Calculated properties

WC predicts that LuGaO$_3$ (P3m1) (-2.4% biaxial strain in the (0001) plane) has a theoretical smallest direct gap of 0.952 eV.
PBE0@PBE gives NaPdPSe₄ (No. 140) (-1.5% biaxial strain in the (100) plane, other dimensions held) a theoretical smallest direct gap of 2.759 eV.
PBE predicts that SiGe (P-6m2) (-2% uniaxial strain along [11-20]) (remark: doubtful: the gap is so narrow that the bands may be crossed or inverted) has a theoretical smallest direct gap of 0.501 eV.
GW (G0W0@PBEsol) predicts that Al$_3$BN$_4$ (P-43m) (+2.4% biaxial strain in the (001) plane) has a theoretical smallest direct gap of 4.389 eV.
PBE predicts that an isolated sheet of AuAlSe$_2$ (+0.75% biaxial strain in its plane) has a theoretical smallest direct gap of 0.739 eV.
PBE0@PBE predicts that GeSi$_2$N$_4$ (Pm) (+1.6% biaxial strain in the (001) plane, other dimensions held) has a theoretical smallest direct gap of 5.592 eV.
HSE06@PBE predicts that CdZn$_3$O$_4$ (P3m1) has a theoretical smallest direct gap of 1.667 eV. Experimentally, CdZn3O4 (alloy, P63mc) has a band gap of 2.46 eV (film, near-band-edge luminescence).
vdW-DF-cx+U predicts that Li$_2$PtP$_2$O$_7$ (Imma) has a theoretical smallest direct gap of 0.958 eV.